First-principles data

We ran vdW-DF3-opt2 on ZrWSe4 (space group P2/m) (lattice fixed to that of ZrTiSe4) and found that its density of states within about 0.2 eV of the Fermi level is 0.644 states/eV per atom.

When Zn2Cl3Br (space group Pmm2) is calculated with r2SCAN+D3(BJ), the formation energy is -1.35 eV/atom.

When Zr3TaSi4Te4 (space group I4mm) is calculated with SCAN+rVV10 (remark: doubtful), the energy of mixing from TaSiTe and ZrSiTe in the P4/nmm structure is 10.68 meV/atom.

When MnZnSi (space group I4/mmm) is calculated with r²SCAN, the lowest optical phonon at the zone centre (negative if imaginary) is 80.28 cm⁻¹.

When RbBrF (space group I4/mmm) (lattice fixed to that of RbIF) is calculated with GGA-PBEsol (remark: without LO-TO splitting), the highest zone-center phonon is 256 cm-1.

When ScGaAl2N4 (space group P-42m) is calculated with MACE-MPA-0 (machine-learned potential), the elastic constant C44 is 119.0 GPa, the Poisson's ratio (Hill average) is 0.291, the longitudinal speed of sound in a polycrystal is 8.529 km/s, the transverse speed of sound in a polycrystal is 4.630 km/s and the elastic Debye temperature is 674.8 K.

When Li2GeS3 (lithium metathiogermanate) (space group Cc) is calculated with GW (G0W0 from HSE06), the theoretical band gap is 4.73 eV.

When NbTaW2Si2 (space group Fmm2) is calculated with HSE12s, the theoretical band gap is 0.00 eV.

When CaCo3SnGe (space group P-6m2) is calculated with PET-OMat-S (machine-learned potential), the formation energy is -0.17 eV/atom.

We ran r²SCAN on zincblende copper(I) bromide (at 1.5 GPa) and found that its volume is 22.0 Å³/atom. Experimentally, CuBr (F-43m) at ambient pressure has a volume of 23.09 Å³/atom (diffraction).

We ran DFT-LDA on Cs2MgI4 (space group I4/mmm) and found that its electron effective mass is 0.40 m_e.

When TaNbCo4Al6 (space group I4/mmm) is calculated with AM05, the volume is 12.9 Å³/atom.

When MgCd2ZnO4 (space group Imma) is calculated with MACE-MPA-0 (machine-learned potential), the formation energy is -1.60 eV/atom.

We ran GGA-PBEsol on Heusler MnIr2Ga and found that its lattice constant a is 6.008 Å, its density is 15.59 g/cm³ and its mean distance to the nearest neighbour is 2.602 Å. Experiment gives it a = 6.05 Å (L21, 298 K).

We ran r²SCAN on ScTaO4 (scandium tantalate) (space group P2_1/c) and found that its electron effective mass is 0.69 m_e.

We ran HSE06+D3 on C2BiO3 (space group C2/m) and found that its lattice constant a is 10.14 Å, its lattice constant b is 7.908 Å, its lattice constant c is 4.313 Å, its density is 5.439 g/cm³, its mean distance to the nearest neighbour is 1.534 Å and its β of the conventional cell is 97.01 °.